DFT results

SevenNet-l3i5 (machine-learned potential) run on Bi1 Li1 O3 [R3̄c, rhombohedral] (remark: without LO-TO splitting) finished: highest optical phonon frequency at Γ = 603 cm⁻¹
SevenNet-0 (machine-learned potential) run on NiAgCuIn [Pmmm] finished: lowest optical phonon frequency at Γ (imaginary shown as negative) = 69.49 cm⁻¹
r2SCAN+rVV10 run on O6 Pb1 Sb2 [R3, rhombohedral] finished: bulk modulus K = 59 GPa
optB88-vdW run on ordered Sn₀.₄Si₀.₆C [R3m, rhombohedral] finished: V/N = 13.9 Å³ per atom
HSE06@PBE run on La1 O7 Ta2 Tl1 [P4/mmm, tetragonal] finished: calculated minimum vertical band gap = 4.267 eV
HSE06 hybrid DFT run on O6 Sn1 Sr2 Ti1 [P4/mmm, tetragonal] finished: calculated bandgap = 3.36 eV
PBE+D3(BJ) run on ordered Cd₀.₅Mg₀.₅BrI [Pmm2, orthorhombic], +2.4% shear strain between [010] and [001] finished: average nearest-neighbor distance ⟨d_NN⟩ = 2.645 Å, shortest Cd–neighbor distance in the first coordination shell = 2.636 Å, maximum first-shell bond length around cadmium = 2.791 Å
DFT (PBEsol) run on C1 Ge2 Si2 Sn1 [P3m1, trigonal], at 10 GPa finished: calculated bandgap = 0.00 eV
DFT (PBE) run on Sc2Ni4Al3C3 [Cmcm] finished: formation energy = -0.20 eV atom⁻¹
PET-OMat-S (machine-learned potential) run on As1 Cd2 Cl1 [P3m1, trigonal], at 1.5 GPa finished: V/N = 29.4 Å³ per atom
PBEsol+U run on Ba1 Co1 O1 S1 [Cmcm, orthorhombic], +2% biaxial strain in the (100) plane finished: maximum local spin moment = 2.618 μ_B [observed: unstrained Ba1 Co1 O1 S1 (orthorhombic, BaZnSO type, Cmcm): ordered moment = 3.017 μB (single crystal, for Co, 100 K, neutron Laue diffraction refinement)]
revPBE run on Hf3 Ni1 Si4 [Pm, monoclinic], on the lattice of Ti3NiSi4 finished: average DOS within approximately ±0.2 eV of the Fermi level = 0.398 states/eV per atom
PET-OMat-S (machine-learned potential) run on In4GaAl3N8 [Cm], +0.5% biaxial strain in the (001) plane finished: strain-induced change in total energy = 0.589 meV/atom, average in-plane stress (σ_xx + σ_yy)/2 (tensile > 0) = 1.371 GPa
DFT (PBEsol) run on Co3 Cu1 Ni4 [P3m1, trigonal], -3% biaxial strain in the (10-10) plane, other dimensions held finished: average DOS within approximately ±0.2 eV of the Fermi level = 1.071 states/eV per atom, spin polarisation near the Fermi level = -70.41 %, maximum local spin moment = 1.622 μ_B, strain-induced change in total energy = 33.74 meV/atom, average in-plane stress (σ_xx + σ_yy)/2 (tensile > 0) = -18.43 GPa
r2SCAN meta-GGA run on Al1 As2 Ga2 Sb1 [P3m1, trigonal], +1.5% uniaxial strain along [11-20], other dimensions held (remark: without LO-TO splitting) finished: highest optical phonon frequency at Γ = 332 cm⁻¹
SevenNet-0+D3(BJ) (machine-learned potential) run on ordered InP₀.₅As₀.₅ [R3m, rhombohedral] finished: V/N = 26.8 Å³ per atom
MACE-MPA-0 (machine-learned potential) run on Cd1 S2 Te1 Zn2 [Imm2, orthorhombic] finished: V/N = 24.9 Å³ per atom
DFT (PBE) run on Al9 La2 Mn3 [Cmcm, orthorhombic] finished: maximum local spin moment = 2.640 μ_B
HSE06@PBE run on ordered AlP₀.₅As₀.₅ [P3m1, trigonal] finished: calculated bandgap = 1.91 eV
r2SCAN meta-GGA run on As1 Cd1 O6 V1 [P1̄, triclinic] (remark: doubtful: it includes the strain energy of another functional's geometry) finished: formation energy = -1.78 eV atom⁻¹
PET-OMat-S (machine-learned potential) run on ordered Al₀.₅Ga₀.₅Sb₀.₆₂₅As₀.₃₇₅ [P3m1, trigonal] (remark: without LO-TO splitting) finished: highest optical phonon frequency at Γ = 348 cm⁻¹
DFT (PBE) run on Ag1 Li1 Ni2 O4 [P2/m, monoclinic] finished: calculated bandgap = 0.00 eV
r2SCAN meta-GGA run on ordered Ta₀.₅Nb₀.₅Ru₃ [P4/mmm, tetragonal], -0.75% uniaxial strain along [100] finished: c = 7.749 Å, ρ_calc = 12.57 g/cc, average nearest-neighbor distance ⟨d_NN⟩ = 2.732 Å, shortest Ru–neighbor distance in the first coordination shell = 2.732 Å, maximum first-shell bond length around ruthenium = 2.747 Å, average strain perpendicular to the loading direction = 0.288 %
DFT (PBEsol) run on Hf2 La1 O7 Y1 [Imma, orthorhombic], +1% biaxial strain in the (100) plane finished: a-axis lattice constant = 7.392 Å, length of lattice vector b = 7.525 Å, c = 10.66 Å, ρ_calc = 7.805 g/cc, average nearest-neighbor distance ⟨d_NN⟩ = 2.123 Å, shortest O–neighbor distance in the first coordination shell = 2.053 Å